Calculated properties

Formula, Symmetry, Case, Theory, Result, lab value
intermetallic HfW, "Pm-3m, cubic", (100) surface plane, DFT (r2SCAN), specific surface energy 2.20 J/m2, -
barium gallium oxide Ba3Ga4O9, "P-1, triclinic", "gap: HSE06, wavelength: 589, thickness: 500", "an independent-particle absorption spectrum (r2SCAN, shifted to HSE06's gap)", calculated absorption onset relative to the band gap 0.25 eV; refractive index at a wavelength of 589 nm 1.79; refractive-index anisotropy at 589 nm 0.024, -
Pt3Al, Pm-3m, (111) surface, DFT (r2SCAN), specific surface energy 1.78 J/m2, -
BiTeS, "C2/m, monoclinic", -, r2SCAN+rVV10, magnetic moment 0.00 μ_B/atom, -
MgIn2N2, R-3m, -, the Bethe-Salpeter equation for an X-ray absorption spectrum (on r2SCAN's bands), BSE absorption cross-section at the first N K-edge peak 2.10 Mb, -
magnesium vanadium oxide MgVO3, "Cmcm, orthorhombic", -, DFT (r2SCAN), cell volume per atom 13.8 Å³ per atom, MgVO3 (Cmmm): volume = 13.88 Å³/atom (diffraction)
lithium manganese iodide LiMn3I8, "R-3m, rhombohedral", -, r2SCAN+rVV10, cell volume per atom 32.7 Å³ per atom, -
praseodymium copper iron oxide Pr2CuFeO6, "P21/c, monoclinic", -, derived from displacements and Berry phases for the dielectric response (r2SCAN+U), lowest polar transverse optical phonon frequency ωTO 124 1/cm, -
VTe, P4/nmm, -, r2SCAN+rVV10, magnetic moment 0.00 μ_B/atom, -
cubic BaCl2, "Fm-3m, cubic", -, r2SCAN+rVV10, B0 34 GPa, BaCl2 (Pnma): bulk modulus = 47.2 GPa
CdZn4Se5, I-4m2, (101) surface, DFT (r2SCAN), specific surface energy 0.48 J/m2, -
CaHgO2, R-3m, -, r2SCAN+rVV10, ρ 6.68 g/cm3; E_hull (compound itself excluded from the hull) -92 meV/atom; cohesive energy 4.11 eV/atom, -
rubidium gadolinium sulfide RbGdS4, "P4/nbm, tetragonal", -, r2SCAN+rVV10, maximum local magnetic moment 6.99 Bohr magnetons; net magnetization 0.00 T; energy gain of the FM state over the most stable alternative spin configuration -4 meV per magnetic atom, -
SbO(AsO4), "P212121, orthorhombic", (001) surface plane, DFT (r2SCAN), E_vac − E_VBM 8.61 eV, -
Al2SbAs, "I-42d, tetragonal", -, DFT (r2SCAN), cell volume per atom 26.0 Å³ per atom, -
AgAl3As2Te2, P-4m2, (001) surface, r2SCAN+rVV10, specific surface energy 0.48 J/m2, -